First-principles data

Task: estimate the r2SCAN result for spinel cadmium chromite.
Answer: maximum local moment m<sub>max</sub> 2.45 μ_B, net magnetization 0.00 T and energy by which FM order is favored over the best competing order -2 meV per magnetic atom

Q: What does PBE give for VFe4Zn3C (space group P4/mmm)?
A: The maximum local moment m<sub>max</sub> is 1.83 μ_B, the net magnetization is 0.00 T, the magnitude of the spin polarisation of the Fermi-level density of states is 0.0 % and the energy by which FM order is favored over the best competing order is -26 meV per magnetic atom.

Q: What does r²SCAN+U give for lithium nickel vanadate (LiNiVO<sub>4</sub>) (space group Imma, no. 74)?
A: The maximum local moment m<sub>max</sub> is 1.68 μ_B, the net magnetization is 0.00 T and the energy by which FM order is favored over the best competing order is -3 meV per magnetic atom.

Q: What does r2SCAN give for MgTi2Tl (space group P4/mmm)?
A: The maximum local moment m<sub>max</sub> is 1.08 μ_B, the net magnetization is 0.00 T, the magnitude of the spin polarisation of the Fermi-level density of states is 0.0 % and the energy by which FM order is favored over the best competing order is -30 meV per magnetic atom.

Q: What does PBE give for double perovskite Sr<sub>2</sub>CrOsO<sub>6</sub> (space group Fm-3m, no. 225)?
A: The maximum local moment m<sub>max</sub> is 1.98 μ_B and the net magnetization is 0.00 T.
Experiment gives Sr2CrOsO6 (R-3) an ordered moment of 2.03 μB (for Cr, give or take 0.3, at 2 K, by neutron diffraction, on a powder). Experiment gives Sr2CrOsO6 (R-3) a saturation moment per atom of 0.022 μB (polycrystal, 4.5 K, vibrating-sample magnetometry up to 35 T).

Task: estimate the r2SCAN result for Mn<sub>5</sub>Fe<sub>2</sub>S<sub>8</sub> (space group P-42m, no. 111).
Answer: maximum local moment m<sub>max</sub> 4.16 μ_B, net magnetization 0.55 T and energy by which FM order is favored over the best competing order -309.8 meV per magnetic atom

Q: What does r²SCAN+rVV10 give for cesium chromium trichloride (CsCrCl<sub>3</sub>) (space group C222<sub>1</sub>, no. 20)?
A: The maximum local moment m<sub>max</sub> is 3.43 μ_B, the net magnetization is 0.00 T and the energy by which FM order is favored over the best competing order is -19.4 meV per magnetic atom.
Experimentally, CsCrCl3 (phase not stated) has an ordered moment of 3.2 μB (for Cr, neutron diffraction).

Q: What does PBE give for Li<sub>2</sub>CuSiO<sub>4</sub> (space group I-42m, no. 121)?
A: The maximum local moment m<sub>max</sub> is 0.56 μ_B, the net magnetization is 0.00 T and the energy by which FM order is favored over the best competing order is -5 meV per magnetic atom.

Q: What does r2SCAN give for LaBiIrO6 (space group P3)?
A: The maximum local moment m<sub>max</sub> is 0.97 μ_B and the net magnetization is 0.00 T.

Task: estimate the r2SCAN result for Mn2Ni3Ge (space group R-3m).
Answer: maximum local moment m<sub>max</sub> 4.02 μ_B, net magnetization 0.00 T, magnitude of the spin polarisation of the Fermi-level density of states 0.0 % and energy by which FM order is favored over the best competing order -39 meV per magnetic atom

Task: estimate the r2SCAN result for CrSb<sub>3</sub> (space group Im-3, no. 204) (remark: the magnetic order is undecided).
Answer: maximum local moment m<sub>max</sub> 3.00 μ_B, net magnetization 0.32 T, magnitude of the spin polarisation of the Fermi-level density of states 94 % and energy by which FM order is favored over the best competing order 3 meV per magnetic atom

Q: What does PBE give for Rh<sub>2</sub>VGa (space group Fm-3m, no. 225)?
A: The maximum local moment m<sub>max</sub> is 1.16 μ_B, the net magnetization is 0.34 T, the magnitude of the spin polarisation of the Fermi-level density of states is 69 % and the energy by which FM order is favored over the best competing order is 25 meV per magnetic atom.

Q: What does r²SCAN+U give for Mg<sub>3</sub>NiMn<sub>2</sub>O<sub>6</sub> (space group P-3m1, no. 164)?
A: The maximum local moment m<sub>max</sub> is 4.25 μ_B, the net magnetization is 0.00 T and the energy by which FM order is favored over the best competing order is -74 meV per magnetic atom.

Task: estimate the r2SCAN result for ScCoSi (space group P-62m, no. 189).
Answer: maximum local moment m<sub>max</sub> 1.01 μ_B, net magnetization 0.00 T, magnitude of the spin polarisation of the Fermi-level density of states 0.0 % and energy by which FM order is favored over the best competing order -9 meV per magnetic atom

Task: estimate the r2SCAN result for Li<sub>3</sub>Mn<sub>3</sub>BiAs<sub>2</sub> (space group P-62m, no. 189).
Answer: maximum local moment m<sub>max</sub> 4.03 μ_B, net magnetization 0.00 T and energy by which FM order is favored over the best competing order -213 meV per magnetic atom

Q: What does r2SCAN give for LaCo3Ga2 (space group P6/mmm)?
A: The maximum local moment m<sub>max</sub> is 1.44 μ_B, the net magnetization is 0.00 T, the magnitude of the spin polarisation of the Fermi-level density of states is 0.0 % and the energy by which FM order is favored over the best competing order is -23 meV per magnetic atom.

Task: estimate the r²SCAN+U+rVV10 result for MnSe<sub>2</sub>O<sub>5</sub> (space group C2/c, no. 15).
Answer: maximum local moment m<sub>max</sub> 4.25 μ_B, net magnetization 0.00 T and energy by which FM order is favored over the best competing order -3 meV per magnetic atom

Task: estimate the r²SCAN+U result for Na₂LiNiSbO₅ (space group #2) (remark: the magnetic order is undecided).
Answer: maximum local moment m<sub>max</sub> 1.69 μ_B, net magnetization 0.22 T and energy by which FM order is favored over the best competing order 0.0 meV per magnetic atom

Task: estimate the r2SCAN result for CsMnFeF<sub>6</sub> (space group P4<sub>1</sub>, no. 76).
Answer: maximum local moment m<sub>max</sub> 4.03 μ_B, net magnetization 0.00 T and energy by which FM order is favored over the best competing order -129 meV per magnetic atom

Task: estimate the r²SCAN+rVV10 result for RaMn2As2 (space group I4/mmm).
Answer: maximum local moment m<sub>max</sub> 3.94 μ_B, net magnetization 0.00 T and energy by which FM order is favored over the best competing order -446 meV per magnetic atom

Task: estimate the PBE result for La<sub>5</sub>Cu<sub>2</sub>O<sub>10</sub> (space group I4/mmm, no. 139).
Answer: maximum local moment m<sub>max</sub> 0.20 μ_B, net magnetization 0.04 T, magnitude of the spin polarisation of the Fermi-level density of states 71 % and energy by which FM order is favored over the best competing order 4 meV per magnetic atom

Task: estimate the r²SCAN+rVV10 result for FeVReO₆ (space group P-42₁m).
Answer: maximum local moment m<sub>max</sub> 3.68 μ_B, net magnetization 0.00 T, magnitude of the spin polarisation of the Fermi-level density of states 0.0 % and energy by which FM order is favored over the best competing order -76.6 meV per magnetic atom

Q: What does HSE06 give for KMn2Zn2As3 (space group P4mm)?
A: The maximum local moment m<sub>max</sub> is 4.24 μ_B, the net magnetization is 0.00 T and the energy by which FM order is favored over the best competing order is -293 meV per magnetic atom.

Task: estimate the r2SCAN result for Ba<sub>4</sub>Ir<sub>5</sub>Cd (space group C2/m, no. 12).
Answer: maximum local moment m<sub>max</sub> 0.40 μ_B, net magnetization 0.00 T, magnitude of the spin polarisation of the Fermi-level density of states 0.0 % and energy by which FM order is favored over the best competing order -3 meV per magnetic atom